In experiments on LaVO4 (P21/c), the volume is 13.91 Å³/atom (diffraction). We ran r2SCAN on LaVO4 in P21/c and found that its mean atomic volume is 13.9 Å3/atom.

In the lab, ZnAl2O4 (Fd-3m) shows a volume of 9.44 Å³/atom (diffraction). We ran PBEsol on ZnAl2O4 spinel in Fd-3m and found that its mean atomic volume is 9.5 Å3/atom.

Experimentally, MnPt (P4/mmm) has a volume of 13.79 Å³/atom (diffraction). We ran r2SCAN on tetragonal platinum manganese in No. 123 and found that its mean atomic volume is 14.7 Å3/atom.

In the lab, SbSBr (Pnma) shows a volume of 26.75 Å³/atom (diffraction). We ran SCAN on orthorhombic antimony sulfide bromide in No. 62 and found that its mean atomic volume is 27.9 Å3/atom.

In the lab, La3Te4 (I-43d) shows a volume of 31.88 Å³/atom (diffraction). We ran HSE06 on La3Te4 in I-43d and found that its mean atomic volume is 32.1 Å3/atom.

Measurements on TlGaSe2 (C2/c) find a volume of 28.00 Å³/atom (diffraction). When monoclinic thallium gallium selenide is calculated with PBE0, the mean atomic volume is 29.3 Å3/atom.

When LiSn2As2 in R-3m is calculated with vdW-DF3-opt2, the mean atomic volume is 23.5 Å3/atom.

When skutterudite CeFe4P12 is calculated with HSE06, the mean atomic volume is 13.6 Å3/atom.

Measurements on HfV2 (Fd-3m) find a volume of 16.87 Å³/atom (diffraction). We ran r2SCAN on cubic Laves phase HfV2 and found that its mean atomic volume is 16.7 Å3/atom.

Experiment gives BAs (F-43m) a volume of 13.63 Å³/atom (diffraction). When cubic boron monoarsenide in No. 216 (using the r²SCAN-relaxed structure) is calculated with AFQMC (remark: in a supercell of 8 atoms, carried to the infinite crystal by the RPA), the mean atomic volume is 13.6 Å3/atom.

We ran r2SCAN on full-Heusler Co2TiSi and found that its mean atomic volume is 11.6 Å3/atom.

As measured, CsF (Fm-3m) has a volume of 27.11 Å³/atom (diffraction). We ran revPBE+D3 on rocksalt caesium fluoride in No. 225 and found that its mean atomic volume is 29.1 Å3/atom.

When cubic Au2HfAl in No. 225 is calculated with PBEsol, the mean atomic volume is 17.5 Å3/atom.

In experiments on CeN (Fm-3m), the volume is 15.73 Å³/atom (diffraction). When CeN in Fm-3m is calculated with optB88-vdW, the mean atomic volume is 16.2 Å3/atom.

Experiment gives Ti2O3 (R-3c) a volume of 10.44 Å³/atom (diffraction). We ran vdW-DF-cx on corundum-type dititanium trioxide and found that its mean atomic volume is 10.2 Å3/atom.

In experiments on La10OSe14 (I41/acd), the volume is 26.70 Å³/atom (293 K, diffraction). We ran RPBE on La10OSe14 in I41/acd and found that its mean atomic volume is 28.0 Å3/atom.

Experiment gives TiS3 (P21/m) a volume of 18.12 Å³/atom (293 K, diffraction). When monoclinic titanium trisulphide in No. 11 is calculated with PBE+D3, the mean atomic volume is 17.8 Å3/atom.

When CaI2 in P-3m1 is calculated with MS2, the mean atomic volume is 43.5 Å3/atom.

In the lab, GdSi (Pnma) shows a volume of 22.12 Å³/atom (diffraction). When orthorhombic gadolinium monosilicide in No. 62 is calculated with r2SCAN, the mean atomic volume is 22.4 Å3/atom.

In experiments on TlInP2Se6 (P-1), the volume is 26.06 Å³/atom (175 K, diffraction). We ran rVV10 on triclinic TlInP2Se6 in No. 2 and found that its mean atomic volume is 27.4 Å3/atom.

Measurements on GeS2 (Fdd2) find a volume of 24.82 Å³/atom (diffraction). When low-temperature germanium disulphide in No. 43 is calculated with LAK, the mean atomic volume is 26.7 Å3/atom.

Experiment gives Li2SiO3 (Cmc21) a volume of 9.83 Å³/atom (298 K, diffraction). We ran PBEsol on Li2SiO3 in Cmc21 and found that its mean atomic volume is 9.8 Å3/atom.

Experiment gives LuIr2 (Fd-3m) a volume of 17.18 Å³/atom (diffraction). When LuIr2 in Fd-3m is calculated with LDA, the mean atomic volume is 16.7 Å3/atom.

Measurements on LiZnP (F-43m) find a volume of 16.08 Å³/atom (diffraction). We ran revPBE+D3 on half-Heusler lithium zinc phosphide and found that its mean atomic volume is 14.5 Å3/atom.